First-principles data

Formula  Space group  Case  Theory  Result  observed
C8H4N2S2  P21/c  -  HSE06+D3  calculated lowest direct bandgap 3.872 eV; hole effective mass (harmonic mean over directions) 3.010 m0  -
orthorhombic NbO4Sc  Cmmm  +1.6% [100] uniaxial strain, lateral dimensions fixed  DFT-LDA  calculated lowest direct bandgap 2.055 eV  unstrained NbO4Sc (monoclinic wolframite-type, P2/c): band gap 4.8 eV (powder, UV-vis diffuse reflectance)